DFT results

BaSrHfTiO6 in Pmmm by MACE-MPA-0 (machine-learned potential) (remark: doubtful: the cell and its end members may not have kept one structure) -> energy of mixing from BaSrTi2O6 and BaSrHf2O6 in the Amm2 structure 13.66 meV/atom
tetragonal Fe2CoNi in P4/mmm, #123, substitutional Mn impurity at the Fe site (next to 8 Co and 4 Fe), 16.7% Mn by DFT (PBEsol) -> lattice constant a 2.455 Å, lattice constant c 21.00 Å, mean distance from the doped site to its 12 nearest neighbours 2.419 Å, change in volume per atom -2.176 %
monoclinic HfZrTi6N8 in P2/m, #10 by GFN1-xTB (tight binding) -> shear modulus (Hill average) 116.3 GPa, Young's modulus (Hill average) 298.4 GPa, highest zone-centre vibration of the computed cell 480.7 cm⁻¹, energy of mixing from ZrTi3N4 and HfTi3N4 in the R-3m structure 5.089 meV/atom, Poisson's ratio (Hill average) 0.282, longitudinal speed of sound in a polycrystal 7.216 km/s
monoclinic Ge2InSbTe5 in Cm, #8 by PBE0@PBE -> calculated band gap 1.24 eV
tetragonal ordered Si1.5Ge0.5C in I-4m2, #119, (1 0 0)-oriented surface, 9.7 Å film by DFT (r2SCAN) -> density of states within about 0.2 eV of the Fermi level 0.137 states/eV per atom
trigonal MoVSeTe3 in P3m1, #156, neutral vacant vanadium site, 24-atom cell by DFT (LDA) (remark: doubtful) -> net spin moment of the cell 0.000 μB
PbF2 in Fm-3m, (111) surface, 13.8 Å film by HSE06@PBE -> calculated smallest direct gap 5.771 eV; vs observed: bulk PbF2 (Fm-3m): band gap = 5.84 eV (298 K, reflectance)
monoclinic Ga2Al2GeO8 in C2/m, #12, (0 0 1)-oriented surface, 7.6 Å film by DFT (r2SCAN) -> mean distance to the nearest neighbour 1.811 Å, distance between the film's outermost nuclei 6.857 Å, shortest distance between two atoms 1.735 Å
trigonal ordered W0.5Mo0.5S2 in P-3m1, #164, substitutional Re impurity at the Mo site, 1 in 8 by DFT (r2SCAN) (remark: doubtful: the moment doesn't fit the electron count, so bands are partly filled on this k-mesh) -> net spin moment of the cell 0.500 μB, largest spin moment on one atom 0.153 μB
monoclinic Na3BN2 in P21/c, #14, substitutional Hg impurity at the B site, 1 in 4 by DFT (PBEsol) -> net spin moment of the cell 1 μB, largest spin moment on one atom 0.362 μB
Sc2AlN3 in Immm by DFT (PBEsol) -> calculated widest gap near the Fermi level 0.378 eV, calculated gap between filled and empty levels 0.378 eV
orthorhombic CrOCl in Pmmn, #59 by rev-vdW-DF2 -> volume 15.8 Å³/atom
LiI, (110) film, about 10 Å thick, with Na for the outermost Li by DFT (LDA) -> electron affinity 2.22 eV
FeCo2Si6 in P-3m1, (10-10) surface, 6.5 Å film by DFT (PBEsol) (remark: doubtful) -> surface energy 2.09 J/m2
tetragonal HfCoNiSi2 in I-4m2, #119, (1 0 0)-oriented surface, 5.6 Å film by DFT (PBE) -> density of states within about 0.2 eV of the Fermi level 0.994 states/eV per atom
tetragonal LiSbTe2 in P-421m, #113, substitutional Br impurity at the Te site, 1 in 16 by DFT (LDA) (remark: doubtful: it includes the strain energy of another functional's geometry) -> substitution energy -1.05 eV